Computed values

Task: estimate the DFT (r2SCAN) result for LiLa$_2$Sn$_4$ (Amm2).
Answer: average volume per atom 27.4 Å³/atom

Q: What does DFT (r2SCAN) give for KBaScF$_6$ (P3)?
A: The average volume per atom is 15.0 Å³/atom.

Q: What does r²SCAN+U give for In$_2$CrVO$_6$ (R3)?
A: The average volume per atom is 11.2 Å³/atom.

Task: estimate the DFT-PBEsol result for PtGaSi (F$\bar{4}$3m).
Answer: average volume per atom 16.6 Å³/atom

Task: estimate the DFT (r2SCAN) result for LiSbP2Se6 (#4).
Answer: average volume per atom 26.4 Å³/atom

Task: estimate the r²SCAN+rVV10 result for TiReO5(CN) (#8).
Answer: average volume per atom 14.6 Å³/atom

As measured, Na3PS4 (P-421c) has a volume of 21.44 Å³/atom (300 K, diffraction).
Q: What does DFT (r2SCAN) give for Na3PS4 (I-43m)?
A: The average volume per atom is 21.2 Å³/atom.

Task: estimate the DFT (r2SCAN) result for LiSrPb (P$\bar{6}$m2).
Answer: average volume per atom 29.4 Å³/atom

Task: estimate the DFT (r2SCAN) result for ScBe2 (P6/mmm).
Answer: average volume per atom 13.8 Å³/atom

Task: estimate the DFT (r2SCAN) result for Na4AlGe (Amm2).
Answer: average volume per atom 28.4 Å³/atom

Q: What does r²SCAN+rVV10 give for Lu$_5$Ir$_3$ (P6$_3$/mcm)?
A: The average volume per atom is 21.2 Å³/atom.

Q: What does DFT (r2SCAN) give for HfO(ClO$_2$)$_2$ (C222$_1$)?
A: The average volume per atom is 17.7 Å³/atom.

Task: estimate the r²SCAN+rVV10 result for CsTlTe3 (Imm2).
Answer: average volume per atom 38.5 Å³/atom

Measurements on CaGe2O5 (P-1) find a volume of 11.35 Å³/atom (diffraction).
Q: What does DFT (r2SCAN) give for triclinic CaGe$_2$O$_5$?
A: The average volume per atom is 11.4 Å³/atom.

Task: estimate the DFT-PBE result for Mg3CAs (Pm-3m).
Answer: average volume per atom 16.6 Å³/atom

Q: What does DFT (r2SCAN) give for CsBiP$_2$Se$_6$ (Pc)?
A: The average volume per atom is 32.7 Å³/atom.

Task: estimate the DFT-PBE result for LuMnFe$_2$Be$_2$ (Cmmm).
Answer: average volume per atom 12.6 Å³/atom

Q: What does hybrid DFT (HSE06) give for strontium telluride (SrTe) (F$\bar{4}$3m)?
A: The average volume per atom is 51.6 Å³/atom.

Q: What does DFT (r2SCAN) give for TcAs (P$\bar{6}$2c)?
A: The average volume per atom is 15.9 Å³/atom.

Task: estimate the DFT (r2SCAN) result for CuTh$_5$PO$_9$ (P$\bar{3}$m1).
Answer: average volume per atom 15.2 Å³/atom

Q: What does DFT (r2SCAN) give for La2PdSn4 (Amm2)?
A: The average volume per atom is 27.5 Å³/atom.

In experiments on YCI (C2/m), the volume is 24.03 Å³/atom (diffraction).
Task: estimate the r²SCAN+rVV10 result for YCI (C2/m).
Answer: average volume per atom 24.6 Å³/atom

Task: estimate the DFT (r2SCAN) result for LaAuPb$_5$ (P4/mmm).
Answer: average volume per atom 29.8 Å³/atom

As measured, NaPF6 (Fm-3m) has a volume of 13.79 Å³/atom (diffraction).
Q: What does r²SCAN+rVV10 give for NaPF6 (Fm-3m)?
A: The average volume per atom is 14.3 Å³/atom.

Q: What does r²SCAN+rVV10 give for Sr$_3$Sn$_3$Bi (Cmcm)?
A: The average volume per atom is 33.8 Å³/atom.

Q: What does DFT (r2SCAN) give for NaN3 (Cm)?
A: The average volume per atom is 14.1 Å³/atom.

Task: estimate the DFT (r2SCAN) result for HgGaAsS (R3m).
Answer: average volume per atom 24.1 Å³/atom

When LaIr2Si2 (I4/mmm) is measured, the volume is 17.18 Å³/atom (diffraction).
Q: What does DFT (r2SCAN) give for ThCr2Si2-type LaIr$_2$Si$_2$?
A: The average volume per atom is 17.7 Å³/atom.

Q: What does DFT (r2SCAN) give for Ni$_3$GaSnS$_2$ (R$\bar{3}$m)?
A: The average volume per atom is 15.3 Å³/atom.

Task: estimate the DFT (r2SCAN) result for AcIr (Pnma).
Answer: average volume per atom 26.4 Å³/atom

Task: estimate the DFT (r2SCAN) result for CaIn2Sn (P4/mmm).
Answer: average volume per atom 26.1 Å³/atom

Experiment gives Rb2S2 (R-3m) a volume of 39.38 Å³/atom (diffraction).
Task: estimate the r²SCAN+rVV10 result for rubidium disulfide (Rb$_2$S$_2$) (Immm).
Answer: average volume per atom 36.4 Å³/atom